HfTiAu2 (space group C2/m)
functional: PET-OMat-S (machine-learned potential)
cell volume per atom: 18.4 A^3/atom

MgLaPtIn3 (space group Pmma), -4.5% biaxial strain in the (001) plane
functional: PBEsol
cell volume per atom: 21.5 A^3/atom

Hf3Ti2Se7Te3 (space group P3m1)
functional: rSCAN
computed Eg: 0.00 eV

CdB2O4 (space group I4/m), on the lattice of MgB2O4
functional: HSE06
mean nearest-neighbor separation: 1.583 Å
Cd-site bond length averaged over the 4 nearest neighbours: 2.224 Å

Mg3ZnSn2Si2O12 (space group P1)
functional: LAK
remark: doubtful: the cell isn't fully relaxed
computed Eg: 3.12 eV

Ir4Sb4TeS3 (space group R3), on the lattice of Ir4Bi4TeS3
functional: revPBE0
computed Eg: 2.38 eV

ScTi2As (space group Cmcm)
functional: r2SCAN+D3(BJ)
cell volume per atom: 17.7 A^3/atom

BaCu2InSe3S (space group Cm), -4.5% uniaxial strain along [010]
functional: r2SCAN
cell volume per atom: 24.5 A^3/atom

La2CoAuC (space group P4/mmm)
functional: r2SCAN
heat of formation: -0.49 eV/atom

hexagonal Cr2N
functional: SevenNet-l3i5 (machine-learned potential)
cell volume per atom: 9.8 A^3/atom
measured: volume = 9.97 Å³/atom (diffraction)

K2TaNbO6 (space group Cm)
functional: r2SCAN
remark: without LO-TO splitting
top zone-centre optical mode: 835 cm^-1

CsNa2Bi (space group R-3m)
functional: r2SCAN
heat of formation: -0.50 eV/atom

Mg3Y3AgCuZn (space group P-6)
functional: HSE06
N(E) within ~0.2 eV of EF: 0.608 states/eV per atom

CaZnCdSeO6 (space group R3), on the lattice of CaZnCdTeO6
functional: PBEsol
remark: doubtful: a control may not isolate what it is meant to, or may not be quite as described
E_onset (α = 10 μm⁻¹): 2.503 eV

MnFe8Ni3 (space group Pmmm), at 7.5 GPa
functional: HSE03
cell volume per atom: 11.8 A^3/atom

Mn2FeAl3 (space group P4/mmm)
functional: PBEsol
length of lattice vector a: 2.844 Å
unit cell dimension c: 9.023 Å
theoretical density: 5.612 g/cm3
mean nearest-neighbor separation: 2.487 Å

InGa4P2As3 (space group Imm2), -3% uniaxial strain along [010]
functional: HSE06
cell volume per atom: 22.4 A^3/atom

C5H4P2O3Se2 (space group P-1), at 2 GPa
functional: LDA
computed minimum direct band gap: 1.348 eV

NaRhF6 (space group R-3)
functional: WC
computed Eg: 0.00 eV

Sn7Ge4Pb (space group P3m1)
functional: PET-OMat-S (machine-learned potential)
lowest optical phonon frequency at Γ (imaginary shown as negative): 22.31 cm^-1

GeSSe (space group P63mc)
functional: r2SCAN+rVV10
elastic stiffness coefficient c44: 10.36 GPa
isotropic Poisson ratio (VRH): 0.237

YCuZnGe2 (space group I4mm)
functional: OFR2
N(E) within ~0.2 eV of EF: 0.287 states/eV per atom

La3PtPd8 (space group R-3m)
functional: TM
N(E) within ~0.4 eV of EF: 0.576 states/eV per atom

C5H13N3O3 (space group P-1), -2% biaxial strain in the (001) plane
functional: PET-OMat-S+D3(BJ) (machine-learned potential)
cell volume per atom: 8.7 A^3/atom
measured: unstrained C5H13N3O3 (P-1): volume = 9.02 Å³/atom (120 K, diffraction)

WMoAs2Br2 (space group P3m1), +2% biaxial strain in the (0001) plane
functional: r2SCAN+D3(BJ)
CBM effective mass: 0.59 m0

BaZrPd2Sb2 (space group P-3m1), +3% biaxial strain in the (0001) plane, other dimensions held
functional: MACE-MPA-0 (machine-learned potential)
strain energy: 20.75 meV/atom
average in-plane normal stress (+ tensile, − compressive): 4.036 GPa

Zn4As (space group Pm-3m)
functional: vdW-DF2
cell volume per atom: 32.6 A^3/atom

LaCoAs2 (space group P4/nmm)
functional: MACE-MPA-0 (machine-learned potential)
cell volume per atom: 20.3 A^3/atom

Nb3Au2 (space group I4/mmm)
functional: r2SCAN
length of lattice vector a: 3.401 Å
unit cell dimension c: 15.29 Å
theoretical density: 12.63 g/cm3
mean nearest-neighbor separation: 2.844 Å
measured: a = 3.38, c = 15.18 Å (diffraction)

Sr2CaGa2P4 (space group P1), +0.5% uniaxial strain along [100]
functional: HSE06
computed minimum direct band gap: 1.882 eV

Li2CrBr5 (space group Cm)
functional: vdW-DF-cx
max. atomic spin moment ms: 3.027 μB

8H-ZnS (space group P63mc), started as P63mc
functional: TM
cell volume per atom: 19.3 A^3/atom
measured: volume = 19.71 Å³/atom (8-layer polytype, diffraction)